Simulation summary

Cu16In7SbO32 (space group C2, no. 5)
functional: r2SCAN+U
magnetic moment: 0.0 μB per atom

In2SnTe (space group I-42d, no. 122)
functional: r2SCANh
V/N: 36 Å3/atom

Ge2TeS (space group P21/m)
functional: r2SCAN+rVV10
enthalpy of formation: -0.1 eV per atom

Ni5Pd7 (space group C2/m)
functional: r²SCAN
largest site-resolved magnetic moment: 1.09 Bohr magnetons
magnetic polarization J: 0.49 T
absolute value of the spin polarization at EF: 67 %
energetic preference for ferromagnetism over the lowest-lying alternative ordering: 22 meV per magnetic atom

HfAu2Zn (space group Fm-3m, no. 225), (110) face
functional: learned potential, on a structure that it relaxed and DFT didn't
O adsorption energy from a machine-learned potential (geometry optimized with that potential, not DFT): -1.60 eV

RbP3O8 (space group P-3, no. 147)
functional: r²SCAN
V/N: 13 Å3/atom

ordered Hf2.5Zr0.5Os2 (space group P4/mmm, no. 123), (001) face
functional: the study of adsorption in HSE06+D4 (starting from r2SCAN's structures)
remark: on one of two sides that nearly tie
hydrogen adsorption energy E_ads at the HSE06-D4 level: -1.16 eV

Sr4CaO5 (space group R-3m)
functional: r2SCAN+rVV10
density: 4.80 g/cc
formation energy with respect to competing phases: 18 meV per atom
cohesive energy: 5.50 eV per atom

Pt9Ag17As (space group R3m, no. 160), (10-11) face
functional: PBEsol
surface energy per unit area: 1.2 J/m^2

CaMg7Cd24Te32 (space group Fmm2, no. 42)
functional: HSEsol
V/N: 34 Å3/atom

Na2ZrTe3 (space group C2/m, no. 12)
functional: HSE06
calculated direct band gap: 1.55 eV
calculated SOC-corrected band gap: 1.06 eV

V2O3(SeO4)2 (space group C2/c)
functional: HSE06
calculated Eg: 3.7 eV

BaCaHgTe3 (space group Cmcm, no. 63)
functional: r2SCAN+rVV10
modulus of rigidity: 12 GPa
modulus of elasticity: 32 GPa

Ir3Si2 (space group P-3m1, no. 164), (10-12) face
functional: LDA
vacuum work function: 5.4 eV

Gd2BeSi3 (space group Fmmm, no. 69), (111) face
functional: RPBE
H adsorption energy (RPBE): -0.44 eV

Cu2MgP2S6 (space group R3, no. 146)
functional: HSE06
calculated direct band gap: 3.67 eV

Ag2Zn3F8 (space group C2/m)
functional: r²SCAN
enthalpy of formation: -2.1 eV per atom

WCo (space group P6_3/mmc, no. 194)
functional: r²SCAN
V/N: 13 Å3/atom

Y2Ni4Ga3 (space group Cmce, no. 64)
functional: r²SCAN
magnetic moment: 0.0 μB per atom

Pd2Be (space group I4/mmm)
functional: PBEsol
magnetic moment: 0.0 μB per atom

zinc-blende GaSb (space group F-43m)
functional: HSE06
calculated Eg: 0.8 eV
experimental value: band gap = 0.81 eV (zincblende, 4 K)

Sb2Se (space group P-3m1, no. 164)
functional: rev-vdW-DF2
magnetic moment: 0.0 μB per atom

Ba3In2O6 (space group I4/mmm, no. 139)
functional: a calculation of effective masses (r2SCAN on HSE06's structure, without spin-orbit coupling)
remark: or more
highest hole effective mass in any crystal direction: 50 mₑ

ScFeGe (space group P-62m), no spin
functional: r²SCAN
enthalpy of formation: -0.4 eV per atom

TiNbN2 (space group P4/mmm, no. 123)
functional: r²SCAN
enthalpy of formation: -1.5 eV per atom

LiGeSbTe3 (space group P3m1, no. 156)
functional: r2SCAN+rVV10
modulus of rigidity: 22 GPa
modulus of elasticity: 56 GPa

ZnPbBiSb (space group R3m, no. 160), (11-23) face
functional: r2SCAN+rVV10
surface energy per unit area: 0.5 J/m^2

ordered W0.75Mo0.25Se2 (space group P-6m2, no. 187), Bi atom occupying a Se lattice site
functional: the study of a defect (r2SCAN+rVV10, against HSE06's band edges)
formation energy of the defect with the Fermi level at mid-gap, under growth conditions that favour it: 0.96 eV

BiVO4 (space group Pbcn)
functional: an optimally tuned hybrid with spin-orbit coupling
calculated Eg: 3.7 eV

Ba2AlGe2 (space group C2/m, no. 12)
functional: r²SCAN
V/N: 34 Å3/atom

KNd2NbO6 (space group P21/c)
functional: r²SCAN
density: 5.55 g/cc
formation energy with respect to competing phases: 91 meV per atom

LiRh2Zn3 (space group Cmmm, no. 65)
functional: r2SCAN+rVV10
enthalpy of formation: -0.4 eV per atom